Calculated properties

When Sr$_{2}$LaFeO$_{6}$ in No. 225 (in the Ba$_{2}$LaFeO$_{6}$ lattice) is calculated with HSE06, the largest local magnetic moment (spin contribution) is 2.900 μ_B.
We ran r²SCAN on CoSn$_{2}$I$_{6}$ in No. 12 (in the CoPb$_{2}$I$_{6}$ lattice) and found that its largest local magnetic moment (spin contribution) is 2.541 μ_B.
We ran r²SCAN on SrMoF6 in I4/m (+2% uniaxial strain along [110], other dimensions held) and found that its largest local magnetic moment (spin contribution) is 1.286 μ_B, its strain energy is 3.030 meV/atom and its uniaxial stress (tension positive) is 2.160 GPa.
When EuOH in No. 166 (-1.5% equibiaxial strain in (0001)) is calculated with GGA-PBEsol, the largest local magnetic moment (spin contribution) is 6.068 μ_B, the strain energy is 4.427 meV/atom and the average in-plane normal stress (+ tensile, − compressive) is -3.679 GPa.
We ran LDA+U on GdHBr2 in P63/mmc (on the lattice of ErHBr2) and found that its largest local magnetic moment (spin contribution) is 6.883 μ_B.
When ZrFe$_{4}$Au in No. 216 is calculated with GGA-PBEsol, the largest local magnetic moment (spin contribution) is 1.987 μ_B, the shear sound speed (polycrystalline) is 2.998 km/s and the Debye temperature from elastic constants is 419.9 K.
When MoVSe4 in P-6m2 is calculated with LDA (VWN), the largest local magnetic moment (spin contribution) is 0.670 μ_B.
When CuCrO2 (R-3m) is measured, the ordered moment is 2.8 μB (for Cr, give or take 0.2, the largest moment of an elliptical helix, at 5 K, by neutron diffraction, on a single crystal). When cuprous chromite in No. 63 (at a pressure of 6 GPa) is calculated with LDA, the largest local magnetic moment (spin contribution) is 2.750 μ_B.